Computed values

Crystal	Symmetry	Case	observed	Functional	Remark	Result
InP	-	slab model of the (110) surface, ≈8 Å thick, P → Sb substitution at the outermost P sites	-	PBE0@PBE	-	calculated VBM–CBM gap 1.74 eV
rhombohedral ZnInGaO4	R3m	point defect V_Ga^0, 28 atoms per supercell	-	DFT-PBEsol	-	net spin magnetic moment per cell 3 μ_B; maximum atom-resolved spin moment 0.379 μ_B
tetragonal LaPdGa3(100) surface	I-4m2	6.3 Å thick film	-	DFT (LDA)	-	density of electronic states g(E) within roughly 0.2 eV on either side of the Fermi level 0.600 states/eV per atom
HfZr2NbN4	P-6m2	-	-	DFT-PBEsol	-	enthalpy of formation -1.76 eV atom⁻¹
TaSiC2	-	slab model of the (11-20) surface, thickness: approx. 10 Å, indexing: ordered cell, substitution: Hf for outermost Ta	-	r²SCAN+SOC	-	E_vac − E_F 3.02 eV
tetragonal NaLiGa2Te4(100) surface	I-4	13.5 Å thick film	-	DFT-r2SCAN	-	VBM depth below vacuum 5.54 eV
Cu3Si	-	slab model of the (100) surface, slab thickness of about 7 Å	-	DFT-PBE	-	density of electronic states g(E) within roughly 0.2 eV on either side of the Fermi level 0.261 states/eV per atom
rhombohedral KTiS2(11-20) surface	R-3m	7.3 Å thick film	-	DFT-PBEsol	doubtful: it includes the strain energy of another functional's geometry	surface energy γ 0.42 J/m²
rhombohedral ScInO3	R3c	-	-	vdW-DF	doubtful: it includes the strain energy of another functional's geometry	enthalpy of formation -2.64 eV atom⁻¹
SrAg4AsSb	R3m	neutral Sr vacancy, 28-atom cell, from the pure elements	-	MACE-MPA-0 (machine-learned potential)	-	defect formation energy 3.01 eV
trigonal VSe2	P-3m1	point defect Cl_Se, 1/18 substitution	-	PET-OMat-S (machine-learned potential)	doubtful: it includes the strain energy of another functional's geometry	ΔE_sub -1.03 eV
cubic Na2MoO4	Fd-3m	point defect V_Na^0, 28-atom supercell, referenced to the pure elements	-	DFT-PBEsol	-	defect formation energy 5.03 eV
rutile TiO2(110) surface	P42/mnm	9.7 Å thick film	ionisation energy = 8 eV ((110) face)	DFT-r2SCAN	-	VBM depth below vacuum 7.70 eV
HfZrS4	P2/m	sheet, 1 layer	-	DFT (LDA)	doubtful: it includes the strain energy of another functional's geometry	enthalpy of formation -1.65 eV atom⁻¹
triclinic As3PNb4O16	P1	-	-	DFT (LDA)	-	calculated VBM–CBM gap 2.15 eV
rhombohedral Sb2Te3	R-3m	point defect As_Te (6-fold site), 4.76% As substitution	-	PBE+D3(BJ)	-	calculated energy of the lowest unoccupied state relative to the highest occupied state 0.000 eV
trigonal ZrTi	P-3m1	-	-	PET-MAD-S 1.6 (machine-learned potential)	-	V/N 20.6 Å³/atom
FeB-type TiSi(001) surface	Pnma	9.9 Å thick film	-	DFT-PBE	-	surface energy γ 2.44 J/m²
monoclinic MnFeP2S6	C2	free-standing 2D crystal, 2 monolayers	-	rev-vdW-DF2	-	density of electronic states g(E) within roughly 0.2 eV on either side of the Fermi level 0.730 states/eV per atom; spin polarization near E_F -3.99 %; maximum atom-resolved spin moment 3.908 μ_B
Cr5P4I4	P3m1	Br substituting for I (3-fold site), 1 in 8	-	DFT-PBEsol	-	ΔE_sub -0.55 eV
orthorhombic AuCuO	Cmme	point defect Au_Cu^0, 24 atoms per supercell	-	DFT-PBE	-	mean radial shift ⟨Δr⟩ of the defect's first neighbours (negative if inward) 0.176 Å; maximum host-atom displacement 0.193 Å
zinc-blende ZnO(110) surface	-	4.8 Å thick film	ZnO (P63mc): ionisation energy = 7.92 eV	HSE06@PBE	-	VBM depth below vacuum 7.38 eV
trigonal GaAlB2N4(11-20) surface	P3m1	5.7 Å thick film	-	PBE0@PBE	-	VBM depth below vacuum 6.31 eV
rhombohedral B2NP(11-20) surface	R3m	7.2 Å thick film	-	DFT-r2SCAN	-	conduction band minimum below the vacuum level 4.71 eV